Simulation summary

When MnNi3 (Pm-3m) is measured, the volume is 11.60 Å³/atom (diffraction). GGA-PBE gives L12 MnNi3 in Pm-3m an atomic volume of 11.3 Å³/atom.
PET-OMAD-S (machine-learned potential) predicts that InBiSe in P3m1 has an atomic volume of 27.2 Å³/atom.
GGA-PBEsol gives BaMgBiCl in P4/nmm an atomic volume of 35.4 Å³/atom.
SevenNet-l3i5 (machine-learned potential) gives tetragonal AlZnMn2 in P4/mmm (remark: doubtful: it relaxed to a cell whose proportions differ from the given one's by over 8%) an atomic volume of 13.0 Å³/atom.
r²SCAN predicts that trigonal HgCd5S5Se in P31m has an atomic volume of 26.0 Å³/atom.
Experimentally, WN (P-6m2) has a volume of 10.23 Å³/atom (diffraction). GGA-PBE gives delta-WN in P-6m2 an atomic volume of 10.3 Å³/atom.
PET-MAD-S 1.6 (machine-learned potential) predicts that rhombohedral NbTi7C4 in R3m (-2.4% equibiaxial strain in (10-10)) has an atomic volume of 13.0 Å³/atom.
PET-MAD-S 1.6 (machine-learned potential) gives rhombohedral Al2Ga2SbAs3 in R3m an atomic volume of 24.3 Å³/atom.